[r²SCAN] GdRu2 (P63/mmc): ΔHf = -0.3 eV atom⁻¹; vs measured: formation enthalpy -65.1 kJ/mol, or -0.2249 eV/atom (powder, direct synthesis calorimetry)
[HSEsol] A15 Nb3Sn (Pm-3n): average volume per atom = 18 Å³ per atom; vs measured: volume 18.42 Å³/atom (diffraction)
[revPBE] shandite-type Co3Sn2S2: lattice parameter a = 5.429 Å, length of lattice vector c = 13.254 Å; vs measured: a = 5.361, c = 13.136 Å (rhombohedral, 123 K)
[OFR2] CeRhAs (Pnma): ΔHf = -1.2 eV atom⁻¹
[an optimally tuned hybrid with spin-orbit coupling] Zn2In2S5 (R3m), after r2SCAN+rVV10 structural relaxation: calculated VBM–CBM gap = 1.2 eV; vs measured: band gap 2.65 eV (IIIa, 77 K, direct, E perpendicular to c, reflection)
[r²SCAN] orthorhombic neodymium ferrite: ΔHf = -2.7 eV atom⁻¹; vs measured: formation enthalpy -1362 kJ/mol (298.15 K)
[vdW-DF2] β-NaFeO2-type zinc germanium dinitride: lattice parameter a = 5.630 Å, lattice constant b = 6.630 Å, length of lattice vector c = 5.370 Å; vs measured: a = 5.45 Å (powder, neutron diffraction, on the paper's own axes)
[GGA-PBEsol] γ'-Bi2MoO6: clamped-ion dielectric permittivity ε(∞) = 5.78